Formula, Case, experiment, Theory, Volume [Å³ per atom]
TiAl3-type TaPd3, +1% biaxial strain in the (110) plane, unstrained TaPd3 (I4/mmm): volume 15.01 Å³/atom (diffraction), GGA-PBEsol, 15.1